Within GGA-PBEsol, the (100) surface of WMoSi4 (space group C2/m) (11.7 Å film) is found to have an average distance from each atom to its closest neighbor of 2.552 Å, a slab thickness between the outermost nuclei of 10.24 Å and a shortest interatomic distance of 2.515 Å.
Li3Cl2Br (space group Immm) was studied in LDA, where its volume per atom equals 16.8 Å³/atom.
Within LDA, CsRbPdCl6 (space group F-43m) is found to have a G_H of 11.42 GPa, an isotropic Young's modulus in the Voigt–Reuss–Hill (VRH) scheme of 29.18 GPa, a maximum phonon frequency at Γ (simulation cell) of 347.9 cm^-1, a mixing enthalpy with respect to Fm-3m Cs2PdCl6 and Fm-3m Rb2PdCl6 of 3.272 meV per atom, a Poisson's ratio (Hill) of 0.277 and a longitudinal wave speed c_L in a polycrystal of 3.073 km s⁻¹.
The neutral point defect V_Ti in L21-TiNi2Al (relative to the pure elements, supercell of 32 atoms) was studied in r²SCAN, where its formation energy E_f equals 2.89 eV.
Within MEAM (force field), the (100) surface plane of CoCu (space group C2/m) (20.6 Å thin film) is found to have a surface energy σ of 1.49 J/m^2.
SnGe (space group F-43m) was studied in SCAN, where its volume per atom equals 28.8 Å³/atom.
The neutral point defect H_i in Al6P5N (space group P31m) (36-atom host supercell) was studied in GGA-PBEsol (remark: doubtful: the moment doesn't fit the electron count, so bands are partly filled on this k-mesh), where its net μ_spin per cell equals 0.852 μ_B and its highest spin magnetic moment among all atomic sites equals 0.101 μ_B.
Within GGA-PBEsol, the (11-20) surface plane of WSiC2 (space group R3m) (6.2 Å thin film) is found to have an electron affinity χ of 4.71 eV.
Within GGA-PBEsol, the (010) surface plane of ordered Sc0.75In0.25N (space group C2/m) (4.8 Å thin film) is found to have a surface energy σ of 2.79 J/m^2.
Within EAM (force field), bcc Fe (space group Im-3m) is found to have a volume per atom of 11.6 Å³/atom. In experiments on it, the volume is 11.64 Å³/atom (10 K, diffraction).
Within r²SCAN, the (001) surface plane of orthorhombic TiNiSi (space group Pnma) (13.9 Å thin film) is found to have a work function φ of 3.90 eV.
Within PET-OMat-S (machine-learned potential), the (001) surface of TaNi2 (space group I4/mmm) (11.7 Å film) is found to have a surface energy σ of 2.40 J/m^2.
Within GGA-PBE, the (010) surface of Ta2O5 (space group Cmmm) (13.1 Å film) is found to have a surface energy σ of 0.60 J/m^2.
The (100) surface plane of WIrO4 (space group P-421m) (4.6 Å thin film) was studied in GGA-PBEsol, where its near-Fermi-level density of states (DOS, window half-width ≈ 0.2 eV) equals 0.785 states/eV per atom.
PtPdNi2Ge4 (space group Pm) was studied in GGA-PBEsol, where its near-Fermi-level density of states (DOS, window half-width ≈ 0.4 eV) equals 0.299 states/eV per atom.
A (111) film of Ni3Pd (about 8 Å thick, with Cu for the outermost Ni) was studied in GGA-PBEsol (remark: doubtful), where its net magnetization equals 0.26 μB/atom.